First-principles data

1. Ti2CrH6 (space group #225): r²SCAN maximum local magnetic moment 0.63 μ_B, μ_0M 0.29 T, abs(P(E_F)) 40 %
2. BaNiS2 (space group P4/nmm): r²SCAN maximum local magnetic moment 1.09 μ_B, μ_0M 0.00 T, abs(P(E_F)) 0.0 %, energy of the lowest non-ferromagnetic order relative to the ferromagnetic state -48 meV per magnetic atom
3. Co2F7 (space group #15): r2SCAN+U maximum local magnetic moment 3.08 μ_B, μ_0M 0.00 T, energy of the lowest non-ferromagnetic order relative to the ferromagnetic state -59 meV per magnetic atom
4. Mn3Al2O8 (space group #2): r²SCAN maximum local magnetic moment 3.16 μ_B, μ_0M 0.00 T, energy of the lowest non-ferromagnetic order relative to the ferromagnetic state -22 meV per magnetic atom
5. Mn3Sb2O6 (space group #1): r2SCAN+U maximum local magnetic moment 4.14 μ_B, μ_0M 0.31 T, energy of the lowest non-ferromagnetic order relative to the ferromagnetic state -22 meV per magnetic atom
6. ErMoO4 (space group #129): r²SCAN (remark: 4f moments left out) maximum local magnetic moment 0.35 μ_B, μ_0M 0.00 T, energy of the lowest non-ferromagnetic order relative to the ferromagnetic state -94 meV per magnetic atom
7. NaBa2PuO6 (space group #14): r²SCAN (remark: the magnetic order is undecided) maximum local magnetic moment 1.16 μ_B, μ_0M 0.00 T, energy of the lowest non-ferromagnetic order relative to the ferromagnetic state 0.0 meV per magnetic atom
8. MnPdPt (space group P4/mmm): r²SCAN maximum local magnetic moment 4.01 μ_B, μ_0M 0.00 T, abs(P(E_F)) 0.0 %, energy of the lowest non-ferromagnetic order relative to the ferromagnetic state -239 meV per magnetic atom
9. caesium manganate (space group #2): r2SCAN+U (remark: the magnetic order is undecided) maximum local magnetic moment 0.82 μ_B, μ_0M 0.08 T, energy of the lowest non-ferromagnetic order relative to the ferromagnetic state 0.0 meV per magnetic atom
10. MnReCl6 (space group #149): r2SCAN+U maximum local magnetic moment 4.48 μ_B, μ_0M 0.00 T, energy of the lowest non-ferromagnetic order relative to the ferromagnetic state -12 meV per magnetic atom
11. cesium trichlorochromate(II) (space group #9): r2SCAN+U maximum local magnetic moment 3.46 μ_B, μ_0M 0.00 T, energy of the lowest non-ferromagnetic order relative to the ferromagnetic state -12 meV per magnetic atom; vs experiment: CsCrCl3 (phase not stated): ordered moment 3.2 μB (for Cr, neutron diffraction)
12. Li3Ru2F12 (space group #35): r2SCAN+rVV10 maximum local magnetic moment 1.44 μ_B, μ_0M 0.30 T, abs(P(E_F)) 100 %, energy of the lowest non-ferromagnetic order relative to the ferromagnetic state 0.1 meV per magnetic atom
13. Ba3Mn2Sb2F4 (space group #139): GGA-PBE maximum local magnetic moment 3.77 μ_B, μ_0M 0.00 T, energy of the lowest non-ferromagnetic order relative to the ferromagnetic state -380.8 meV per magnetic atom
14. Co2Mn3F10 (space group #12): r2SCAN+U maximum local magnetic moment 4.28 μ_B, μ_0M 0.06 T, energy of the lowest non-ferromagnetic order relative to the ferromagnetic state -22 meV per magnetic atom
15. CrTi2O5 (space group #12): r2SCAN+U maximum local magnetic moment 2.43 μ_B, μ_0M 0.51 T, abs(P(E_F)) 100 %, energy of the lowest non-ferromagnetic order relative to the ferromagnetic state 9 meV per magnetic atom
16. Ba2LaPuO6 (space group #225): r²SCAN maximum local magnetic moment 2.79 μ_B, μ_0M 0.00 T, energy of the lowest non-ferromagnetic order relative to the ferromagnetic state -2 meV per magnetic atom
17. Ag2CrF6 (space group #12): r2SCAN+U (remark: the magnetic order is undecided) maximum local magnetic moment 1.76 μ_B, μ_0M 0.19 T, energy of the lowest non-ferromagnetic order relative to the ferromagnetic state 2 meV per magnetic atom
18. Ni2Hg15O3 (space group #12): r²SCAN (remark: the magnetic order is undecided) maximum local magnetic moment 1.40 μ_B, μ_0M 0.00 T, abs(P(E_F)) 0.0 %, energy of the lowest non-ferromagnetic order relative to the ferromagnetic state -14 meV per magnetic atom
19. Fe5CoP2 (space group C2): GGA-PBE maximum local magnetic moment 2.26 μ_B, μ_0M 1.38 T, abs(P(E_F)) 38 %, energy of the lowest non-ferromagnetic order relative to the ferromagnetic state 68 meV per magnetic atom
20. Ag8O7 (space group #119): r²SCAN maximum local magnetic moment 0.57 μ_B, μ_0M 0.06 T, abs(P(E_F)) 24 %, energy of the lowest non-ferromagnetic order relative to the ferromagnetic state 12 meV per magnetic atom
21. Ca5FeCr2O8 (space group #47): r2SCAN+U maximum local magnetic moment 3.32 μ_B, μ_0M 0.00 T, energy of the lowest non-ferromagnetic order relative to the ferromagnetic state -257 meV per magnetic atom
22. CsMnF2 (space group #123): r2SCAN+U maximum local magnetic moment 4.37 μ_B, μ_0M 0.00 T, energy of the lowest non-ferromagnetic order relative to the ferromagnetic state -43.1 meV per magnetic atom
23. Al2VF9 (space group #164): r2SCAN+U (remark: the magnetic order is undecided) maximum local magnetic moment 1.54 μ_B, μ_0M 0.15 T, energy of the lowest non-ferromagnetic order relative to the ferromagnetic state 0.0 meV per magnetic atom
24. dimanganese trioxide (space group #148): r2SCAN+U maximum local magnetic moment 3.46 μ_B, μ_0M 1.76 T, abs(P(E_F)) 100 %, energy of the lowest non-ferromagnetic order relative to the ferromagnetic state 20 meV per magnetic atom; vs experiment: Mn2O3 (Pbca): ordered moment 3.5 μB (for Mn, 2 K, neutron powder diffraction)